Computed values

1. rutile GeO2 (space group P42/mnm): GGA-PBE bulk modulus B 191 GPa; vs lab value: bulk modulus 258 GPa (rutile, K' assumed 7)
2. Hf2Nb2CrC5 (space group R3m): SevenNet-l3i5 (machine-learned potential) c44 173.4 GPa, Poisson's ratio from the Hill-averaged bulk and shear moduli 0.254, v_L (polycrystal) 6.893 km s⁻¹, polycrystalline shear wave velocity 3.959 km s⁻¹, elastic-constant Debye temperature T_D 583.1 K
3. Mg2Pb2Se3Te (space group P3m1): PBE0 calculated bandgap 2.74 eV
4. ReO3-type WO3, uniaxial [110] strain of -2%: GW (G0W0@PBE) calculated minimum vertical band gap 2.110 eV; vs lab value: unstrained WO3 (P21/c): smallest direct gap 3.5 eV (direct optical gap, photoelectrochemical)
5. corundum-type In2O3 (space group R-3c), (0001) biaxial strain, ε_∥ = +2%, ε_⊥ = 0: HSE06@PBE calculated bandgap 2.37 eV; vs lab value: unstrained In2O3 (corundum type, R-3c): band gap 3.0 eV (approximate)
6. HfVSi8C10 (space group Cm): GGA-PBE volumetric mass density 4.271 g/cc, ⟨d_NN⟩ 1.907 Å, cell parameter a 5.459 Å, unit-cell edge length b 15.94 Å, lattice constant c 5.457 Å, lattice angle β of the conventional cell 109.9 °
7. WSnSe4 (space group P3m1): rVV10 cell volume per atom 24.7 Å³ per atom
8. magnesite (MgCO3) (space group R-3c): GGA-PBE static dielectric constant ε_0 7.0; vs lab value: static permittivity 8.1 (291 K, at 200 kHz)
9. Pb2ZrTiO6 (space group Amm2): r²SCAN cell parameter a 7.974 Å, unit-cell edge length b 5.803 Å, lattice constant c 5.969 Å, volumetric mass density 7.810 g/cc, ⟨d_NN⟩ 2.017 Å
10. beta-Si3N4: GGA-PBEsol calculated bandgap 4.19 eV; vs lab value: Si3N4 (amorphous): band gap 5.0 eV (approximate value)
11. Al3BN4 (space group P-43m), (001) biaxial strain, ε_∥ = +3.6%, ε_⊥ = 0: r²SCAN CBM effective mass 0.49 mₑ
12. TiCu (space group R-3m): EAM (force field) (remark: doubtful: it relaxed to a cell whose proportions differ from the given one's by over 8%) cell volume per atom 15.0 Å³ per atom; vs lab value: TiCu (P4/mmm): volume 14.08 Å³/atom (diffraction)
13. CdAuSb (space group P4/nmm): DFT-LDA DOS at the Fermi level 0.289 states/eV per atom
14. Ti2PtNiSi4 (space group Pm): revPBE density of electronic states g(E) within roughly 0.2 eV on either side of the Fermi level 0.430 states/eV per atom
15. CsCl-type CdAg: PET-OMat-S (machine-learned potential) bulk modulus B 71 GPa
16. LaB6 (space group Pm-3m), P = 6 GPa: GGA-PBEsol wavenumber of the lowest-lying optical phonon at the Brillouin zone centre (negative if imaginary) 199.4 1/cm
17. ZrCl4 (space group P2/c): PBE+D3(BJ) (remark: without LO-TO splitting) highest Γ-point phonon frequency 397 1/cm
18. AlSbFe2O6 (space group R3): GGA-PBE (remark: doubtful: the gap is so narrow that the bands may be inverted) CBM effective mass 6.05 mₑ
19. Al4ZrC4 (space group P-3m1), at 12 GPa: GGA-PBE density of electronic states g(E) within roughly 0.4 eV on either side of the Fermi level 0.120 states/eV per atom
20. CuGaS2 (space group P3m1), (10-10) biaxial strain, ε = +2%: PET-OMAD-S (machine-learned potential) cell volume per atom 18.9 Å³ per atom; vs lab value: unstrained CuGaS2 (I-42d): volume 18.72 Å³/atom (diffraction)
21. In2Al2SbPAs2 (space group P1), P1 ordered phase, 67% dissimilar pairs: r²SCAN+D3(BJ) CBM effective mass 0.11 mₑ
22. TmMn4P2 (space group P42/mnm): GGA-PBE cell volume per atom 12.7 Å³ per atom
23. TiSiO4 (space group Cmmm), uniaxial [001] strain of -1%: GGA-PBEsol calculated minimum vertical band gap 1.080 eV
24. Pb2FeTaO6 (space group Fm-3m), uniaxial [111] strain of +1%: r²SCAN0 (remark: not the ground state) calculated bandgap 4.21 eV
25. Co3Pt2Ni3 (space group P-4m2): LDA (VWN) total magnetic moment per atom 0.92 μB/atom
26. zincblende GaP: DFT-LDA calculated minimum vertical band gap 1.757 eV; vs lab value: smallest direct gap 2.78 eV (zincblende, 300 K, at zone centre)
27. Mg14SnSb (space group Amm2), (001) biaxial strain, ε = -2.4%: GGA-PBEsol density of electronic states g(E) within roughly 0.4 eV on either side of the Fermi level 0.435 states/eV per atom, average in-plane stress (σ_xx + σ_yy)/2 (tensile > 0) -2.243 GPa
28. AgSnN (space group P63mc): GGA-PBE cell parameter a 3.306 Å, lattice constant c 10.73 Å, volumetric mass density 7.865 g/cc, ⟨d_NN⟩ 2.374 Å
29. GaAl2P3 (space group Cm): r²SCAN (remark: doubtful: it includes the strain energy of another functional's geometry) energy relative to the Imm2 ordering -0.287 meV per atom
30. NiPd (space group P63/mmc): r²SCAN density of electronic states g(E) within roughly 0.2 eV on either side of the Fermi level 1.458 states/eV per atom, Fermi velocity averaged over the Fermi surface 2.618 10⁵ m/s, spin polarisation near the Fermi level -80.48 %, highest spin moment of any atom 0.989 μ_B
31. ordered Ga0.75Al0.25N (space group Cm), uniaxial [001] strain of +1.5%: GGA-PBEsol cell parameter a 11.67 Å, unit-cell edge length b 3.150 Å, lattice constant c 5.559 Å, volumetric mass density 5.404 g/cc, ⟨d_NN⟩ 1.925 Å, minimum first-shell distance around Ga 1.940 Å
32. SiSn (space group P63mc): GFN1-xTB (tight binding) cell volume per atom 27.5 Å³ per atom